cubic WO<sub>3</sub> (-1% axial strain in the [110] direction) was studied in GGA-PBEsol, where its calculated direct gap E<sub>g</sub>,dir equals 1.539 eV. Experimentally, unstrained WO3 (P21/c) has a smallest direct gap of 3.5 eV (direct optical gap, photoelectrochemical).
Within LDA, NbW<sub>2</sub>MoS<sub>8</sub> (space group P3m1, No. 156) (-1.5% biaxial strain parallel to (0001)) is found to have an electronic DOS in a window of about ±0.4 eV centered on the Fermi energy of 0.199 states/eV per atom.
ordered Ge<sub>0.25</sub>Si<sub>0.75</sub> (space group P2/m, No. 10) (-2.4% biaxial strain parallel to (100)) was studied in r²SCAN, where its lowest zone-center optical phonon frequency (negative if imaginary) equals 86.39 cm^-1.
Ca<sub>3</sub>Mg<sub>2</sub>Ni<sub>13</sub> (space group R-3m, No. 166) was studied in GGA-PBE, where its total magnetic moment per atom equals 0.18 Bohr magnetons per atom.
Within LDA, CoNiGeSi (space group Pmn21) (-3.6% biaxial strain in the (001) plane) is found to have a volume of 11.5 Å³ per atom.
Within PBE+U, V<sub>7</sub>FeO<sub>12</sub> (space group Cm, No. 8) is found to have a lattice parameter along the a axis of 10.45 Å, a b-axis length of 7.608 Å, a c-axis length of 7.499 Å and an interaxial angle β in the conventional cell of 133.5 °.
SiGe5N8 (space group Pm) (+1.6% biaxial strain in the (001) plane) was studied in RPBE, where its electron band mass equals 0.30 m₀.
Within MACE-MPA-0 (machine-learned potential), PdIr (space group P-3m1) is found to have an enthalpy of formation of 0.05 eV per atom.
Ag<sub>3</sub>Al<sub>5</sub> (space group P4/mmm, No. 123) was studied in EAM (force field), where its volume equals 16.7 Å³ per atom.
Within GGA-PBEsol, InN (space group F-43m) is found to have a transverse wave speed c<sub>T</sub> in a polycrystalline solid of 2.764 km s⁻¹ and a Θ<sub>D</sub> (elastic) of 370.0 K. Experimentally, InN (P63mc) has a Debye temperature of 660 K (298 K).
NbAsP (space group Cm) (-2.25% uniaxial strain along [010], other dimensions held) was studied in GGA-PBEsol, where its average nearest-neighbour interatomic distance equals 2.501 Å, its shortest bond length from As to its first coordination sphere equals 2.398 Å and its distance from arsenic to the furthest atom in its first coordination sphere equals 3.324 Å.
AuCuSn<sub>8</sub> (space group C222, No. 21) (+2% [100] uniaxial strain, lateral dimensions fixed) was studied in GGA-PBEsol, where its E<sub>strain</sub> equals 2.852 meV atom⁻¹ and its σ (uniaxial, tension positive) equals 1.865 GPa.
Within LDA, CSi<sub>3</sub> (space group P3m1, No. 156) (at a pressure of 1.5 GPa) is found to have a calculated band gap E<sub>g</sub> of 0.00 eV.
Pt<sub>5</sub>PdGe<sub>2</sub>Si (space group Amm2, No. 38) (at a pressure of 9 GPa) was studied in r²SCAN+rVV10, where its calculated band gap E<sub>g</sub> equals 0.00 eV.
Within MACE-MPA-0 (machine-learned potential), YGaN2 (space group R-3m) is found to have a lowest zone-center optical phonon frequency (negative if imaginary) of 89.18 cm^-1.
InBi<sub>2</sub>FeO<sub>6</sub> (space group R3, No. 146) was studied in GGA-PBEsol, where its electron band mass equals 2.08 m₀.
Within GGA-PBEsol, RuRhCo<sub>2</sub> (space group Cm, No. 8) ((010) biaxial strain, ε<sub>∥</sub> = +2%, ε<sub>⊥</sub> = 0) is found to have an electronic DOS in a window of about ±0.2 eV centered on the Fermi energy of 1.368 states/eV per atom, a mean Fermi velocity ⟨v<sub>F</sub>⟩ of 2.610 10⁵ m/s, a spin polarization near the Fermi level of -1.42 % and a maximum spin magnetic moment on a single atom of 1.521 μB.
Ag<sub>2</sub>TaNbO<sub>6</sub> (space group R3, No. 146) (+2.4% biaxial strain parallel to (11-20)) was studied in r²SCAN (remark: doubtful), where its hole effective mass (harmonic mean over directions) equals 1.900 m₀.
Au<sub>3</sub>PdCu<sub>4</sub>Sn<sub>4</sub> (space group Amm2, No. 38) (-0.75% axial strain in the [100] direction) was studied in GGA-PBE, where its electronic DOS in a window of about ±0.4 eV centered on the Fermi energy equals 0.321 states/eV per atom and its σ (uniaxial, tension positive) equals -0.853 GPa.
Within r²SCAN, MnCr<sub>2</sub>O<sub>4</sub> (space group I4<sub>1</sub>md, No. 109) is found to have a calculated direct gap E<sub>g</sub>,dir of 2.159 eV. In experiments on MnCr2O4 (Fd-3m), the band gap is 2.5 eV (single crystal, 10 K, optical conductivity onset from reflectivity).
Within r²SCAN, a two-dimensional structure of HSnPO<sub>3</sub> (in-plane uniaxial ε = +2.25%, ⊥ shortest lattice translation, other dimensions kept constant) is found to have a thickness between the outermost atoms of 4.685 Å, a shortest bond length from Sn to its first coordination sphere of 2.114 Å and a distance from tin to the furthest atom in its first coordination sphere of 2.164 Å.
LiBiCr<sub>4</sub>O<sub>8</sub> (space group Imm2, No. 44) was studied in PW91, where its enthalpy of formation equals -2.01 eV per atom.
Within r²SCAN, SnGeSi<sub>2</sub>O<sub>8</sub> (space group C2, No. 5) (+0.8% axial strain in the [100] direction) is found to have a hole effective mass (harmonic mean over directions) of 3.393 m₀.
TiN (+1% axial strain in the [001] direction) was studied in MEAM (force field), where its volume equals 9.6 Å³ per atom. As measured, unstrained TiN (Fm-3m) has a volume of 9.51 Å³/atom (diffraction).